Computed values

| compound | symmetry | method | cell volume per atom [A^3/atom] | experiment |
|---|---|---|---|---|
| PdPt2CaSr3 | No. 160 | PET-OMat-S (machine-learned potential) | 28.0 | - |
| KTaO3 | Amm2 | HSE06 | 12.7 | KTaO3 (Pm-3m): volume = 12.69 Å³/atom (298 K, diffraction) |
| Mg3RhAg2 | P-3m1 | r2SCAN | 16.7 | - |
| GaAlZr6Se2 | No. 38 | PBEsol | 20.7 | - |
| W2CuYO8 | No. 2 | PBEsol | 12.7 | W2CuYO8 (P1): volume = 12.59 Å³/atom (diffraction) |
| Pt3Ta | No. 59 | r2SCAN | 15.6 | volume = 15.39 Å³/atom (diffraction) |
| ZrCaO3 | No. 140 | HSE06 | 13.2 | ZrCaO3 (Pm-3m): volume = 12.99 Å³/atom (diffraction) |
| CoVGe | No. 62 | HSE06 | 12.4 | - |
| Pd3Mg2Sb | No. 12 | PBEsol | 16.3 | - |
| AgPtMg2Ba | No. 42 | HSE06 | 25.0 | - |
| AgCu2AsSe4 | Fmm2 | rVV10 | 24.0 | - |
| HfZrSe10 | Amm2 | LDA | 24.6 | - |